Calculations on rhombohedral Sr3BiO6 (space group R-3, no. 148) (-0.5% [0001] uniaxial strain) with LDA yield a strain-induced change in total energy of 0.142 meV atom⁻¹ and a tension-positive uniaxial stress of -0.397 GPa.
Calculations on RbZn2Br5 (space group C2) (on the lattice of RbZn2I5) with HSE06 yield a calculated direct gap Eg,dir of 4.686 eV.
Calculations on hexagonal UCoAl (space group P-62m, no. 189) (+2.25% biaxial strain in (0001), no Poisson relaxation) with PBEsol yield a DOS within ~0.2 eV of EF of 1.547 states/eV per atom, a spin polarization P close to the Fermi level of 51.66 %, a maximum site-projected spin moment of 1.120 μB, a strain-induced change in total energy of 14.07 meV atom⁻¹ and a ⟨σ∥⟩ (tension positive) of 5.734 GPa.
With HSE06, we obtain for orthorhombic Ti2PtSiGe (space group Immm, no. 71) (remark: doubtful: it includes the strain energy of another functional's geometry) an energy relative to the ordered Pmc21 structure of -3.948 meV atom⁻¹.
With PBEsol, we obtain for rhombohedral MgAlAsSe (space group R3m, no. 160) a volume per atom of 24 Å³/atom.
With r2SCAN, we obtain for rhombohedral V3Mo2 (space group R-3m, no. 166) (+3% [11-20] uniaxial strain) a DOS within ~0.2 eV of EF of 0.938 states/eV per atom, a strain-induced change in total energy of 5.141 meV atom⁻¹ and a tension-positive uniaxial stress of 3.182 GPa.
With PBEsol, we obtain for tetragonal Cu3BiO4 (space group I-42m, no. 121) a volume per atom of 12 Å³/atom.
With PBEsol, we obtain for hexagonal CaCdOS (space group P63mc, no. 186) a direction-averaged hole mass mh (harmonic mean) of 0.498 m0.
Calculations on rhombohedral Al4ZrTi2O12 (space group R-3, no. 148) with LAK (remark: doubtful) yield a direction-averaged hole mass mh (harmonic mean) of 1.713 m0.
With DD-r²SCANH, we obtain for monoclinic trilithium tantalate (Li3TaO4) (space group Pm, no. 6) a calculated bandgap energy of 3.7 eV. As measured, Li3TaO4 (alloy, Fm-3m) has a band gap of 4.65 eV.
With SevenNet-0 (machine-learned potential), we obtain for orthorhombic Ag2ZnCl4 (space group Aem2, no. 39) a volume per atom of 28 Å³/atom.
Calculations on tetragonal MgAu5Zn2 (space group I4/mmm, no. 139) with PBEsol yield a volume per atom of 16 Å³/atom.
With HSE06, we obtain for LaAg2O4 (space group I41/a) (+1.5% biaxial strain in the (001) plane, other dimensions held) a calculated bandgap energy of 0.0 eV.
With PBEsol, we obtain for trigonal Hf3NbC2Si2 (space group P3m1, no. 156) (uniaxially strained by +4.5% along [1-100], zero transverse strain) a DOS within ~0.2 eV of EF of 0.445 states/eV per atom, a strain-induced change in total energy of 22.28 meV atom⁻¹ and a tension-positive uniaxial stress of 10.99 GPa.
Calculations on rhombohedral CdSc2SnO6 (space group R3, no. 146) with LDA (remark: doubtful: it includes the strain energy of another functional's geometry) yield a heat of formation of -2.8 eV/atom.
With PBEsol, we obtain for FePd2Au (space group R-3m) an orbital moment m_orb of the most strongly magnetic element of 0.080 μB.
With r2SCAN, we obtain for KLaZr2O6 (space group P4/mmm) a heat of formation of -3.5 eV/atom.
With PBEsol, we obtain for rhombohedral MnCu2TeO6 (space group R3, no. 146) a net magnetic moment μ of 0.3 μB per atom.
Calculations on KAlSe2 (space group I4/mcm) (+2.4% biaxial strain in the (001) plane, other dimensions held) with HLE17 yield a me* of 0.30 m0.
With r2SCAN, we obtain for tetragonal Cu4Ge (space group P4/nbm, no. 125) an optical reflectivity at a wavelength of 589 nm of 72.69 %, a refractive index at 589 nm of 2.453, an extinction coefficient κ (λ = 589 nm) of 4.899, a refractive index at 193 nm of 0.898 and an extinction coefficient κ (λ = 193 nm) of 2.075.
Calculations on zinc-blende cadmium(II) selenide (space group F-43m, no. 216) ((110) in-plane biaxial strain of +2.4%) with PBEsol yield a strain-induced change in total energy of 7.605 meV atom⁻¹ and a ⟨σ∥⟩ (tension positive) of 1.894 GPa.
With HSE06, we obtain for tetragonal Nb2Mn (space group I4/mmm, no. 139) a heat of formation of 0.4 eV/atom.
Calculations on orthorhombic oxygen difluoride (OF2) (space group Pnma, no. 62) (under 8 GPa) with r²SCAN+D3(BJ) (remark: doubtful) yield a calculated direct gap Eg,dir of 2.794 eV.
With TM, we obtain for cubic Pd7Si (space group Fm-3m, no. 225) a DOS within ~0.2 eV of EF of 1.232 states/eV per atom.